First-principles data

Calculations on 1T-Se2Sn (ε = +2.25% along [11-20], all other strain components zero) with PBE+D3(BJ) (remark: without LO-TO splitting) yield a highest zone-center phonon frequency of 235 cm-1.
Calculations on a sheet of CdF2 (+3.2% uniaxial strain along a shortest lattice vector, other dimensions held) with PBE (remark: without LO-TO splitting) yield a highest zone-center phonon frequency of 297 cm-1.
With PBEsol, we obtain for orthorhombic O4TeZr [Cmmm] (remark: without LO-TO splitting) a highest zone-center phonon frequency of 680 cm-1.
With SevenNet-l3i5 (machine-learned potential), we obtain for trigonal GaNaOS [P3m1] (remark: without LO-TO splitting) a highest zone-center phonon frequency of 421 cm-1.
Calculations on trigonal HfSSe [P3m1] (pressure: 2 GPa) with PBE+D3(BJ) (remark: without LO-TO splitting) yield a highest zone-center phonon frequency of 313 cm-1.
With r2SCAN+D3(BJ), we obtain for orthorhombic ClOV [Pmmn] ((001) plane strained biaxially by +2.25%, remaining dimensions unchanged) (remark: without LO-TO splitting) a highest zone-center phonon frequency of 529 cm-1.
With LDA, we obtain for rock-salt AgBr (remark: without LO-TO splitting) a highest zone-center phonon frequency of 99 cm-1. When AgBr (Fm-3m) is measured, the highest zone-centre phonon is 85 cm⁻¹ (25 K, far-infrared reflection).
With MACE-MPA-0 (machine-learned potential), we obtain for rhombohedral AsGa2In3P4 [R3m] (remark: without LO-TO splitting) a highest zone-center phonon frequency of 339 cm-1.
Calculations on orthorhombic O3PbZr [Amm2] ((100) plane strained biaxially by +3%, remaining dimensions unchanged) with PBEsol (remark: without LO-TO splitting) yield a highest zone-center phonon frequency of 508 cm-1.
With PBE, we obtain for B2 NiSi [Pm-3m] (remark: without LO-TO splitting) a highest zone-center phonon frequency of 215 cm-1. In the lab, NiSi (Pnma) shows a highest zone-centre phonon of 398 cm⁻¹ (film, Raman scattering at room temperature).
With PBEsol, we obtain for orthorhombic HfNZr [Cmmm] (uniaxial strain ε = -1% along [010]) (remark: without LO-TO splitting) a highest zone-center phonon frequency of 576 cm-1.
Calculations on tetragonal Bi2Th [P4/nmm] (pressure: 1 GPa) with r2SCAN (remark: without LO-TO splitting) yield a highest zone-center phonon frequency of 114 cm-1.
Calculations on rock-salt SnTe [Fm-3m] (under biaxial strain of +1% in the (001) plane) with LDA (remark: without LO-TO splitting) yield a highest zone-center phonon frequency of 28 cm-1. Measurements on unstrained SnTe (rock salt, Fm-3m) find a zone-centre TO phonon of 3.2 meV (4 K).
Calculations on AuCuIn [P63/mmc] with SevenNet-0 (machine-learned potential) (remark: without LO-TO splitting) yield a highest zone-center phonon frequency of 140 cm-1.
With rigid-ion Morse (force field), we obtain for CaSrZr2O6 [P4/mmm] (remark: without LO-TO splitting) a highest zone-center phonon frequency of 950 cm-1.
With PBEsol+D3(BJ), we obtain for wurtzite AsIn (remark: without LO-TO splitting) a highest zone-center phonon frequency of 225 cm-1. In the lab, AsIn (P63mc) shows a highest zone-centre phonon of 217.2 cm⁻¹ (nanostructure, 78 K, Raman scattering).
With PBEsol, we obtain for monoclinic LuO8Ta2Y [P2] (remark: without LO-TO splitting) a highest zone-center phonon frequency of 807 cm-1.
With PBE, we obtain for tetragonal ordered MgS0.25Te0.75 [P-4m2] (under biaxial strain of +1.5% in the (001) plane) (remark: without LO-TO splitting) a highest zone-center phonon frequency of 297 cm-1.
Calculations on tetragonal Al2Ru [I4/mmm] (uniaxial strain ε = -1.5% along [100]) with PBE (remark: without LO-TO splitting) yield a highest zone-center phonon frequency of 439 cm-1.
With PBEsol, we obtain for rhombohedral ordered Al0.5In0.5N [R-3m] (remark: without LO-TO splitting) a highest zone-center phonon frequency of 607 cm-1.
With PET-OMat-S+D3(BJ) (machine-learned potential), we obtain for a sheet of AsB (remark: without LO-TO splitting) a highest zone-center phonon frequency of 817 cm-1.
Calculations on a sheet of MoReS4 (strained -1.6% along both in-plane axes) with PBE (remark: without LO-TO splitting) yield a highest zone-center phonon frequency of 403 cm-1.
Calculations on cubic C4HfTa3 [Pm-3m] ((111) plane strained biaxially by +3%, remaining dimensions unchanged) with SevenNet-0 (machine-learned potential) (remark: without LO-TO splitting) yield a highest zone-center phonon frequency of 507 cm-1.
Calculations on TaCr2 [P63/mmc] (at 20 GPa) with PBEsol (remark: without LO-TO splitting) yield a highest zone-center phonon frequency of 447 cm-1.